First-principles data

WReS2Te2 (P-6m2) by LDA => V/N 20 Å^3/atom
Li2HOCl (Pnma, #62), biaxially strained by -1.2% in the (001) plane by PET-OMAD-S (machine-learned potential) => V/N 14 Å^3/atom
SiC (Cm, #8) by RPBE => V/N 11 Å^3/atom [experimental value: SiC (R3m): volume = 10.35 Å³/atom (diffraction)]
purple plague (AuAl2) (Fm-3m, #225) by SevenNet-0 (machine-learned potential) => V/N 19 Å^3/atom [experimental value: volume = 18.00 Å³/atom (diffraction)]
ordered W0.5Mo0.5N (P3m1, #156) by SevenNet-0 (machine-learned potential) => V/N 10 Å^3/atom
WReSe3Te (P3m1, #156), at 6 GPa by rev-vdW-DF2 => V/N 20 Å^3/atom
sidorenkite (Na3MnCPO7) by PBEsol => V/N 12 Å^3/atom [experimental value: volume = 12.01 Å³/atom (300 K, diffraction)]
NaF (F-43m, #216) by PET-MAD-S 1.6 (machine-learned potential) => V/N 16 Å^3/atom [experimental value: NaF (Fm-3m): volume = 12.44 Å³/atom (303 K, diffraction)]
Pb3MgSnS5 (I4mm) by PET-MAD-S 1.6 (machine-learned potential) => V/N 25 Å^3/atom
Ag (Im-3m, #229) by PBE => V/N 18 Å^3/atom [experimental value: Ag (Fm-3m): volume = 16.87 Å³/atom (diffraction)]
IrCu2Al3 (Cmmm, #65), biaxially strained by +3.6% in the (001) plane by PBEsol => V/N 13 Å^3/atom
MoCoAl10 (R-3, #148) by PBEsol => V/N 15 Å^3/atom
Ga7AlP3As5 (Pm), -2% biaxial strain in the (001) plane by PBEsol => V/N 21 Å^3/atom
TiWSi4 (Amm2, #38), biaxially strained by -2.4% in the (001) plane by PET-OMat-S (machine-learned potential) => V/N 14 Å^3/atom
GaAl2N3 (P-3m1, #164), biaxially strained by -1.2% in the (0001) plane by SevenNet-l3i5 (machine-learned potential) => V/N 9 Å^3/atom
W3MoGe2Si6 (C2/m), -1% biaxial strain in the (100) plane by r2SCAN => V/N 14 Å^3/atom
Cs4Cl3Br (Pmmm) by PBE => V/N 38 Å^3/atom
Y2AgGa (P4/mmm), at 1.5 GPa by PBEsol => V/N 22 Å^3/atom
wurtzite GaAs (P63mc, #186) by PBEsol => V/N 23 Å^3/atom [experimental value: GaAs (F-43m): volume = 22.59 Å³/atom (diffraction)]
AgBS2 (R3m) by PBE => V/N 17 Å^3/atom
ordered Mg0.875Zn0.125O (P2/m, #10), biaxially strained by +3% in the (010) plane by PBE => V/N 10 Å^3/atom
MgS (P63mc, #186) by SevenNet-0 (machine-learned potential) => V/N 23 Å^3/atom [experimental value: MgS (Fm-3m): volume = 17.61 Å³/atom (diffraction)]
Au2CuGe3 (P-3m1, #164), biaxially strained by +0.75% in the (0001) plane by MACE-MPA-0 (machine-learned potential) => V/N 19 Å^3/atom
zincblende ZnS by CHGNet 0.3.0 (machine-learned potential) => V/N 20 Å^3/atom [experimental value: volume = 19.78 Å³/atom (diffraction)]
B20 RuGe by r2SCAN => V/N 14 Å^3/atom
β-Ti3Au by PBEsol => V/N 16 Å^3/atom [experimental value: volume = 16.54 Å³/atom (diffraction)]
Cs2LiInCl6 (R-3m, #166), biaxially strained by +1.6% in the (0001) plane by r2SCAN => V/N 29 Å^3/atom [experimental value: unstrained Cs2LiInCl6 (R-3m): volume = 28.02 Å³/atom (diffraction)]
ordered Ba0.5Ca0.5TiO3 (P4/mmm, #123), at 3 GPa by PBE => V/N 12 Å^3/atom
ScB3N4 (P-6m2) by rev-vdW-DF2 => V/N 11 Å^3/atom
rutile WO2 (P42/mnm) by WC => V/N 11 Å^3/atom [experimental value: WO2 (P21/c): volume = 11.09 Å³/atom (diffraction)]
ordered Hg0.6Zn0.2Cd0.2Se0.2Te0.8 (Cm, #8), biaxially strained by +2.4% in the (010) plane by r2SCAN => V/N 34 Å^3/atom
CuPt-ordered InP0.5As0.5 (R3m, #160), biaxially strained by -1.5% in the (0001) plane by PW91 => V/N 28 Å^3/atom